Calculated properties

Crystal & Space group & Case & Method & Remark & Result & experimental value \\
\hline
CdZn$_2$S$_3$ & P3m1 & neutral S vacancy defect (VS) (site 4 of 6), 36-atom cell & DFT (PBE) & - & computed widest gap near the Fermi level 1.566 eV; computed gap between filled and empty levels 1.566 eV & - \\
MgZn$_2$O$_3$ & P6$_3$mc & - & DFT (PBE) & - & computed widest gap near the Fermi level 1.323 eV; computed gap between filled and empty levels 1.323 eV & MgZn2O3 (alloy, P63mc): band gap 3.99 eV (film, optical transmission) \\
BNbO$_4$ & I4$_1$/amd & Ti incorporated on the Nb sublattice (TiNb), 1 in 6 & DFT (PBE) & - & computed widest gap near the Fermi level 2.761 eV; computed gap between filled and empty levels 0.000 eV & - \\
vacancy-ordered double perovskite Rb2SnBr6 & - & substitutional potassium impurity at the rubidium site, 1 in 8 & HSE06 hybrid DFT & doubtful & computed widest gap near the Fermi level 2.367 eV & - \\